compound	space group	case	method	remark	result	experiment
RuFeCSe	-	sheet, on the lattice of RuFeCTe	GGA-PBEsol	-	magnetic moment per atom 0.42 Bohr magnetons per atom	-
trigonal ordered InSe0.5S0.5	P3m1, no. 156	-	LDA	-	frequency of the lowest Γ-point optical mode (negative values denote imaginary frequencies) 25.38 cm^-1	-
monoclinic ZrSe3	P2_1/m, no. 11	-1% uniaxial strain along [010]	r2SCAN+D3(BJ)	-	a-axis lattice constant 5.434 Å; unit-cell parameter b 3.721 Å; lattice parameter c 9.503 Å; crystallographic density Dx 5.719 g cm⁻³; mean nearest-neighbour (NN) spacing 2.537 Å; distance from selenium to the closest atom in its first coordination shell 2.347 Å	ZrSe3 (P21/m): a = 5.411, b = 3.749, c = 9.44 Å (on the paper's own axes)
cubic Pb4SiIBr3	P-43m, no. 215	-	LDA	-	crystallographic density Dx 5.960 g cm⁻³; mean nearest-neighbour (NN) spacing 2.952 Å; a-axis lattice constant 6.986 Å; mean distance d_avg of the 5 nearest atoms from the Pb site 3.075 Å	-
monoclinic Rb2Ge2Br3I3	Cm, no. 8	-	HSE06@PBE	-	computed smallest direct gap 0.785 eV	-
tetragonal AgPdSn	I4/mmm, no. 139	-	GGA-PBEsol	-	C33 151.0 GPa; C44 38.06 GPa; Poisson's ratio νH in the Hill approximation 0.373; longitudinal sound speed in the polycrystalline material 4.033 km/s; isotropic aggregate VS 1.812 km/s; Debye temperature derived from elastic moduli 231.4 K	-
tetragonal GdRuNiSi2	I-4m2, no. 119	+0.75% uniaxial strain along [001]	SevenNet-l3i5 (machine-learned potential)	-	E_strained − E_unstrained 0.345 meV atom⁻¹; σ (uniaxial, tension positive) 0.914 GPa	-
tetragonal ordered ZnS0.5Te0.5	P-4m2, no. 115	-	PBE+D3	-	frequency of the lowest Γ-point optical mode (negative values denote imaginary frequencies) 71.28 cm^-1	-
CaH2GeO4	I-42d	at 9 GPa	r²SCAN	-	average volume per atom 9.5 Å^3/atom	-
trigonal ordered In0.5Ga0.5N	P3m1, no. 156	+2.4% shear strain between [0001] and [1-100]	GGA-PBEsol	doubtful: the gap is so narrow that the bands may be inverted	hole conductivity effective mass (directional harmonic mean) 0.138 m_0	-
monoclinic ordered W0.25Mo0.75	P2/m, no. 10	+1.5% uniaxial strain along [100]	GGA-PBEsol	-	DOS within ~0.2 eV of EF 0.574 states/eV per atom; mean magnitude of the group velocity on the Fermi surface 7.140 10⁵ m/s; E_strained − E_unstrained 2.750 meV atom⁻¹; σ (uniaxial, tension positive) 4.391 GPa	-
cubic Ba2TiSnO6	Fm-3m, no. 225	-	PBE+U	-	computed smallest direct gap 2.577 eV	-
full-Heusler FeCo2In	-	-1% uniaxial strain along [111]	GGA-PBE	doubtful	DOS within ~0.2 eV of EF 0.337 states/eV per atom; electron spin polarization in an energy window around EF 21.35 %	-
rhombohedral KLiTaNbO6	R3, no. 146	-	HSE06@PBE	-	computed band-gap energy 4.58 eV	-
orthorhombic Zr3Fe4Si4	Immm, no. 71	-	GGA-PBE	-	magnetic moment per atom 0.00 Bohr magnetons per atom	-
gray antimony (Sb)	-	-2.4% uniaxial strain along [0001]	GGA-PBE	-	computed band-gap energy 0.00 eV	unstrained Sb (amorphous): band gap = 0.1 eV
orthorhombic Zr3Zn	Pmm2, no. 25	-	GGA-PBE	doubtful	mean magnitude of the group velocity on the Fermi surface 2.180 10⁵ m/s	-
layered perovskite Sr2MoO4	-	-	PET-OMAD-S (machine-learned potential)	-	average volume per atom 13.7 Å^3/atom	-
Hf5NbC2N4	P-3m1	-	GGA-PBE	-	DOS within ~0.4 eV of EF 0.296 states/eV per atom	-
hexagonal TiCrS4	P-6m2, no. 187	-	optB86b-vdW	doubtful: it includes the strain energy of another functional's geometry	formation energy -1.03 eV/atom	-
monoclinic ordered In0.75Ga0.25N	C2/m, no. 12	+1.6% biaxial strain in the (001) plane, other dimensions held	GGA-PBEsol	-	E_strained − E_unstrained 7.550 meV atom⁻¹; ⟨σ∥⟩ (tension positive) 6.381 GPa	-
tetragonal LaH2F	P4/mmm, no. 123	-	PET-MAD-S 1.6 (machine-learned potential)	-	formation energy -1.63 eV/atom	-
orthorhombic ordered TaAs0.5P0.5	Imm2, no. 44	+4.5% uniaxial strain along [010]	LDA	doubtful: the average over energy may be far from the value at the Fermi level itself, and can even change the other way	DOS within ~0.2 eV of EF 0.145 states/eV per atom	-
rhombohedral In2NS	R-3m, no. 166	-	PET-OMat-S (machine-learned potential)	-	compression modulus 89 GPa	-